Calculated properties

Task: estimate the r2SCAN+rVV10 result for 2H-NbS2 (#194).
Answer: mean atomic volume 19.6 Å³/atom

Q: What does r2SCAN give for SrLu2O4 (Fd-3m)?
A: The mean atomic volume is 15.8 Å³/atom.

Task: estimate the r2SCAN result for CoCaOS (#186).
Answer: mean atomic volume 16.6 Å³/atom

In experiments on CsMnCl3 (R-3m), the volume is 27.94 Å³/atom (diffraction).
Q: What does r2SCAN+U+rVV10 give for CsMnCl3 (R-3m)?
A: The mean atomic volume is 27.5 Å³/atom.